Calculated properties

Q: What does GW (G0W0 from PBEsol) give for CuAu-ordered GaInP$_2$ (P$\bar{4}$m2, #115) (-1.2% (001) biaxial strain)?
A: The theoretical lowest direct bandgap is 1.656 eV.
When unstrained GaInP2 (alloy, F-43m) is measured, the band gap is 1.9 eV (295 K).

Task: estimate the PET-MAD-S 1.6 (machine-learned potential) result for TlSbF6 (R-3).
Answer: Hill shear modulus 10.38 GPa, E$_{Hill}$ 26.36 GPa, relative energy vs. the R$\bar{3}$m polymorph -6.24 meV per atom, Voigt-Reuss-Hill Poisson ratio ν$_{VRH}$ 0.270, longitudinal sound velocity v$_l$ (polycrystalline) 2.415 km s⁻¹ and transverse wave speed c$_T$ in a polycrystalline solid 1.355 km s⁻¹